Simulation summary

compound & symmetry & case & experiment & method & remark & result \\
\hline
MgCdTe$_{2}$ & I$\bar{4}$2d & uniaxially strained by +1% along [001] & - & PBEsol & - & mean atomic volume 33.8 Å³ per atom \\
zinc-blende TiC & F$\bar{4}$3m & - & - & r2SCAN+SOC & - & calculated direct band gap 0.651 eV \\
MoO$_{3}$ & - & freestanding sheet, in-plane ε$_{xx}$ = ε$_{yy}$ = -1% & - & LDA & - & electron affinity χ 7.07 eV \\
VWO$_{5}$ & Pmn2$_{1}$ & - & - & WC & - & net magnetic moment μ 0.14 μ_B/atom \\
anatase-type ZrO$_{2}$ & - & - & ZrO2 (phase not stated): band gap = 5.8 eV (gate oxide) & HSE06 & - & calculated band gap E$_{g}$ 5.57 eV \\
Co$_{2}$Pd$_{2}$GeSi$_{3}$ & Pm & - & - & MACE-MPA-0 (machine-learned potential) & - & polycrystalline shear modulus in the Voigt-Reuss-Hill approximation 63.51 GPa; Hill-averaged Young's modulus 167.5 GPa \\
SrGaGeH & P3m1 & - & - & PBE & without LO-TO splitting & top zone-centre optical mode 1096 cm^-1 \\
LaPd$_{5}$ & P6/mmm & +3% isotropic strain within the (0001) plane & - & r2SCAN & - & D(E) averaged from about 0.2 eV below to about 0.2 eV above E$_{F}$ 0.787 states/eV per atom; strain energy per atom 19.62 meV/atom; average in-plane stress (σ$_{xx}$ + σ$_{yy}$)/2 (tensile > 0) 5.286 GPa \\
La$_{3}$ScO$_{6}$ & Amm2 & - & - & HSE06 & - & calculated band gap E$_{g}$ 5.19 eV \\
HfWC$_{2}$ & P4/mmm & fixed HfTaC$_{2}$ cell & - & PBEsol & without LO-TO splitting & top zone-centre optical mode 656 cm^-1 \\
HgMg2S3 & P63mc & - & - & PBE+D3 & - & directionally averaged hole effective mass (harmonic mean) 0.504 m₀ \\
AgAlS$_{2}$ & I$\bar{4}$2d & fixed AgAlSe$_{2}$ cell & AgAlS2 (I-42d): band gap = 3.19 eV (the energy of the direct band-edge exciton, at 300 K, by thermoreflectance spectroscopy, on a single crystal) & HSE06@PBE & - & calculated band gap E$_{g}$ 2.54 eV \\
GaAlP2 & P-4m2 & - & - & GFN1-xTB (tight binding) & - & incompressibility 69 GPa \\
Hf$_{2}$ZrN$_{2}$ & R$\bar{3}$m & -2.4% isotropic strain within the (10$\bar{1}$0) plane & - & PBEsol & - & D(E) averaged from about 0.2 eV below to about 0.2 eV above E$_{F}$ 0.383 states/eV per atom \\
K6IrCrF12 & R-3m & at 2 GPa & - & PBE & - & mean atomic volume 17.1 Å³ per atom \\
1T-HfSe$_{2}$ & P$\bar{3}$m1 & external pressure of 1 GPa & - & r2SCAN+D3(BJ) & - & mean atomic volume 24.5 Å³ per atom \\
Ag4CuNiSn2 & Pm & -1.2% biaxial strain in the (010) plane & - & PBEsol & - & maximum first-shell Sn–neighbour separation r$_{max}$ 2.976 Å; lattice strain Δd/d$_{0}$ of the (010) planes 1.308 % \\
rutile SnO$_{2}$ & P4$_{2}$/mnm & -1% isotropic strain within the (001) plane & - & MACE-MPA-0 (machine-learned potential) & - & strain energy per atom 2.090 meV/atom; average in-plane stress (σ$_{xx}$ + σ$_{yy}$)/2 (tensile > 0) -2.704 GPa \\
2H-LiNbS2 & P63/mmc & -3.6% uniaxial strain along [11-20] & - & vdW-DF & without LO-TO splitting & top zone-centre optical mode 466 cm^-1 \\
β-ZrSi & Cmcm & - & - & PBEsol & - & D(E) averaged from about 0.2 eV below to about 0.2 eV above E$_{F}$ 0.283 states/eV per atom \\
MoS3 & - & sheet, +0.75% uniaxial strain along a shortest lattice vector & - & PBE & doubtful: the cells may differ in a second way, such as a distortion that only some of them made, so their differences needn't come from the stated change & average electron effective mass 1.73 m₀ \\
Ru4GeSi3 & R3 & - & - & PBEsol & - & cell parameter a 6.656 Å; c 8.252 Å; crystallographic density D$_{x}$ 8.829 g/cm^3; average nearest-neighbor distance ⟨d$_{NN}$⟩ 2.395 Å; shortest Si–neighbor distance in the first coordination shell 2.386 Å; maximum first-shell Si–neighbour separation r$_{max}$ 2.967 Å \\
BiTaO$_{4}$ & Cmmm & - & - & PBE & - & average electron effective mass 0.64 m₀ \\
In$_{2}$PSb & R3m & - & - & vdW-DF & - & mean atomic volume 33.3 Å³ per atom \\
In$_{2}$Ga$_{3}$Al$_{3}$N$_{8}$ & Pm & +1% isotropic strain within the (100) plane & - & PET-OMAD-S (machine-learned potential) & - & strain energy per atom 2.072 meV/atom; average in-plane stress (σ$_{xx}$ + σ$_{yy}$)/2 (tensile > 0) 2.794 GPa \\
FePdNi & Imm2 & uniaxially strained by -1% along [010] & - & PBEsol & - & maximum first-shell Fe–neighbour separation r$_{max}$ 2.817 Å; average transverse strain 0.455 % \\
K$_{4}$BeP$_{2}$ & R$\bar{3}$m & - & - & PBEsol & - & average electron effective mass 0.30 m₀ \\
CuTaCo$_{2}$ & P4/mmm & - & - & revPBE & - & D(E) averaged from about 0.2 eV below to about 0.2 eV above E$_{F}$ 0.622 states/eV per atom; average band velocity magnitude at E$_{F}$ 1.884 10⁵ m/s; degree of spin polarisation around E$_{F}$ -16.20 %; largest single-site spin moment (m$_{max}$) 0.141 μB \\
WMoSe2Te2 & P3m1 & at 1.5 GPa & - & GLLB-SC & - & calculated direct band gap 1.465 eV \\
Sr2Ti2P2OF2 & I4/mmm & - & - & SevenNet-0 (machine-learned potential) & - & lowest q = 0 optical phonon frequency ν$_{opt}$ (minus sign if imaginary) 84.56 cm^-1 \\
orthorhombic InS & Pnnm & started as Pnnm & - & PBEsol & - & elastic Debye temperature θ$_{D}$ 229.2 K \\
ScGa$_{2}$AlN$_{4}$ & P$\bar{4}$2m & - & - & PBE & - & average electron effective mass 0.28 m₀ \\